{"formula": "orthorhombic La2Cl3I3", "sg": "Amm2, orthorhombic", "case": "under uniaxial strain of +1.5% in the [100] direction", "xc": "optB88-vdW", "total energy per atom referenced to zero strain [meV atom⁻¹]": 0.924, "uniaxial stress (tension positive) [GPa]": 0.585}
{"formula": "cubic potassium iodide", "sg": "Pm-3m, cubic", "case": "biaxially strained by +2.4% in the (110) plane", "measured": "unstrained KI (NaCl structure, Fm-3m): band gap = 6.07 eV", "xc": "DFT-LDA", "calculated band gap [eV]": 3.0}
{"formula": "TiO2-II", "sg": "Pbcn", "case": "-0.5% biaxial strain in the (010) plane", "measured": "unstrained TiO2 (P42/mnm): volume = 10.41 Å³/atom (diffraction)", "xc": "PET-MAD-S 1.6+D3(BJ) (machine-learned potential)", "volume [Å³/atom]": 10}
{"formula": "rhombohedral GaZn2CuSe4", "sg": "R3m, rhombohedral", "xc": "DFT (PBEsol)", "volume [Å³/atom]": 22}
{"formula": "HfSn3S5Se3", "sg": "Pm", "xc": "PBE+D3(BJ)", "formation energy [eV atom⁻¹]": -0.7}
{"formula": "β-CrPO4", "sg": "Cmcm", "case": "+3% biaxial strain in the (001) plane, other dimensions held", "xc": "DFT (PBEsol)", "remark": "not the ground state", "electron effective mass m* [mₑ]": 1.25}
{"formula": "beta-yttrium pyrosilicate", "sg": "C2/m, monoclinic", "case": "+1.6% equibiaxial strain in (100), other strain components zero", "xc": "DFT (PBE)", "average nearest-neighbor distance ⟨dNN⟩ [Å]": 1.770, "shortest Y–neighbor distance in the first coordination shell [Å]": 2.286, "longest Y–neighbour distance in the first coordination sphere [Å]": 2.353}
{"formula": "L21 Ni2MnGe", "case": "under uniaxial strain of -3% in the [001] direction", "xc": "optB88-vdW", "magnetization M [Bohr magnetons per atom]": 0.9}
{"formula": "monoclinic Ni4SiGe3", "sg": "Pm, monoclinic", "case": "biaxially strained by -0.8% in the (100) plane", "xc": "DFT (PBEsol)", "mean density of states in a window of roughly ±0.2 eV centred on EF [states/eV per atom]": 0.288, "total energy per atom referenced to zero strain [meV atom⁻¹]": 0.918, "mean in-plane normal stress in the tension-positive convention [GPa]": -1.137}
{"formula": "tetragonal NiCuO2", "sg": "P4/mmm, tetragonal", "xc": "DFT-LDA", "remark": "doubtful", "volume [Å³/atom]": 9}
{"formula": "monoclinic Ga2PAs", "sg": "Cm, monoclinic", "case": "under uniaxial strain of -0.8% in the [001] direction", "measured": "unstrained Ga2PAs (alloy, F-43m): band gap = 2.0 eV (300 K)", "xc": "HSE06@PBE", "calculated band gap [eV]": 1.7}
{"formula": "hexagonal V7Ta3C6", "sg": "P-62m, hexagonal", "xc": "PET-MAD-S 1.6 (machine-learned potential)", "elastic tensor component C44 [GPa]": 92.97, "VRH Poisson's ratio": 0.279, "polycrystalline longitudinal elastic wave velocity vl [km s⁻¹]": 6.508, "polycrystalline transverse sound velocity [km s⁻¹]": 3.603, "ΘD (elastic) [K]": 547.2}